Simulation summary

Within HSE06 hybrid DFT, Co2TaB2 in I4/mmm (under biaxial strain of -0.75% in the (110) plane) is found to have a lowest optical phonon at the zone centre (negative if imaginary) of 153.4 cm⁻¹.
In2O3 in Pbcn (under uniaxial strain of -0.75% in the [010] direction) was studied in r2SCAN meta-GGA, where its lowest optical phonon at the zone centre (negative if imaginary) equals 95.41 cm⁻¹, its mean electronic relative permittivity equals 4.665 and its long-wavelength refractive index (mean over directions) equals 2.160. When unstrained In2O3 (Ia-3) is measured, the electronic permittivity is 4.08 (single crystal) and the refractive index is 2.093 (at 589.3 nm, minimum-deviation prism).
FeNi2MgN in P4/mmm was studied in DFT (PBEsol), where its volume equals 10.6 Å³/atom.
Within PET-OMAD-S (machine-learned potential), Ba4PTe2I in I4/mmm is found to have a shear modulus (Hill average) of 14.92 GPa, a Young's modulus (Hill average) of 37.89 GPa, an elastic constant C11 of 71.75 GPa, an elastic constant C12 of 6.69 GPa, an elastic constant C13 of 9.09 GPa and an elastic constant C33 of 55.17 GPa.
RbLiHgTe2 in I-4m2 was studied in revM11, where its theoretical smallest direct gap equals 5.153 eV.
Within HISS, Ni2Mo3Ta in Fmm2 is found to have a lowest optical phonon at the zone centre (negative if imaginary) of 69.89 cm⁻¹.
Al7As2Sb5 in R3m was studied in r2SCAN meta-GGA, where its hole mass (harmonic mean over directions) equals 0.229 m_e.
Al2Sr3O6 in I4/mmm (under biaxial strain of +0.8% in the (001) plane) was studied in mTASK, where its theoretical smallest direct gap equals 4.436 eV. As measured, unstrained Al2Sr3O6 (Pa-3) has a band gap of 6.3 eV.
AuNaH2 in R-3m was studied in r2SCAN meta-GGA, where its mean electron effective mass equals 0.27 m_e.
Zn2SiO4 phase II (at 9 GPa) was studied in HSE06 hybrid DFT, where its theoretical band gap equals 5.04 eV. When Zn2SiO4 (willemite, R-3) at ambient pressure is measured, the band gap is 5.4 eV.
Within DFT-LDA, NiSi2 in Fm-3m (+3.6% biaxial strain in the (111) plane, other dimensions held) (remark: without LO-TO splitting) is found to have a highest zone-center phonon frequency of 309 cm-1.
Within DFT-LDA, CsI2 in C2/m (under biaxial strain of -1% in the (100) plane) is found to have a volume of 46.8 Å³/atom.
Within DFT (PBEsol), SnGe6Si in P3m1 (at 1.5 GPa) (remark: without LO-TO splitting) is found to have a highest zone-center phonon frequency of 369 cm-1.
Pt2Hf in Cmcm was studied in HSE06 hybrid DFT, where its formation energy equals -1.20 eV/atom.
CdRb2F6 in Fm-3m was studied in PET-MAD-S 1.6 (machine-learned potential), where its lowest optical phonon at the zone centre (negative if imaginary) equals 77.67 cm⁻¹.
WCo2Si2 in Fmmm was studied in r²SCAN+rVV10, where its density of states within about 0.4 eV of the Fermi level equals 0.642 states/eV per atom.